Within r2SCAN+U, trigonal KMn4NCl6 [P3] is found to have a cell volume per atom of 24.9 Å^3/atom.
RbMnCrSe2 [I-4m2] was studied in r2SCAN meta-GGA, where its cell volume per atom equals 24.9 Å^3/atom.
Within r2SCAN+rVV10, hexagonal Ca3ThS4 [P63/mmc] is found to have a cell volume per atom of 22.9 Å^3/atom.
tetragonal Nb5S2 [I4/mmm] (no spin) was studied in r2SCAN+rVV10, where its cell volume per atom equals 17.1 Å^3/atom.
rhombohedral BiAlO3 [R3m] was studied in HSE06+D3, where its cell volume per atom equals 10.8 Å^3/atom.
hexagonal CsRe3Te3 [P63/m] was studied in r2SCAN+rVV10, where its cell volume per atom equals 28.2 Å^3/atom.
orthorhombic Rb3AgSn4 [Pmmn] was studied in DFT (PBE), where its cell volume per atom equals 41.4 Å^3/atom.
Within r2SCAN meta-GGA, cubic Pd2AuHg [Fm-3m] is found to have a cell volume per atom of 16.9 Å^3/atom.
tetragonal KMo2F6 [I-4m2] was studied in r2SCAN+U, where its cell volume per atom equals 18.2 Å^3/atom.
Experiment gives MgCuAs (P4/nmm) a volume of 16.31 Å³/atom (diffraction). Within r2SCAN meta-GGA, orthorhombic MgCuAs [Cmmm] is found to have a cell volume per atom of 18.0 Å^3/atom.
YVGe [I4/mmm] was studied in r2SCAN meta-GGA, where its cell volume per atom equals 19.5 Å^3/atom.
rhombohedral Zn2AlCr3Se8 [R-3m] was studied in r2SCAN meta-GGA, where its cell volume per atom equals 21.0 Å^3/atom.
orthorhombic ZrNF [Pmmn] was studied in rev-vdW-DF2, where its cell volume per atom equals 13.0 Å^3/atom.
tetragonal Ti2TaTe2 [I4/mmm] was studied in DFT (PBE), where its cell volume per atom equals 22.9 Å^3/atom.
Within r2SCAN meta-GGA, tetragonal Ba3Ru2O7 [I4/mmm] is found to have a cell volume per atom of 14.4 Å^3/atom.
Within r2SCAN+rVV10, BaCuSb [P63/mmc] is found to have a cell volume per atom of 28.7 Å^3/atom.
Within r2SCAN+U, LiNiInF6 [P321] is found to have a cell volume per atom of 11.6 Å^3/atom.
tetragonal KAlTe2 [I4/mcm] was studied in DFT (PBE), where its cell volume per atom equals 33.6 Å^3/atom.
orthorhombic Li2Tl [Cmcm] was studied in r2SCAN meta-GGA, where its cell volume per atom equals 18.9 Å^3/atom.
Within r2SCAN meta-GGA, monoclinic LuAcWO6 [P21/m] is found to have a cell volume per atom of 15.1 Å^3/atom.
In the lab, CuSe3Br (Pmna) shows a volume of 24.80 Å³/atom (diffraction). orthorhombic CuSe3Br [Pmna] was studied in DFT (PBE), where its cell volume per atom equals 28.0 Å^3/atom.
tetragonal HgSeS2 [P-421m] was studied in r2SCAN+rVV10, where its cell volume per atom equals 29.4 Å^3/atom.
tetragonal HfMnAs [P4/nmm] was studied in r2SCAN meta-GGA, where its cell volume per atom equals 15.8 Å^3/atom.
Within r2SCAN meta-GGA, Th3Ir2AuGa3 [P-62m] is found to have a cell volume per atom of 21.2 Å^3/atom.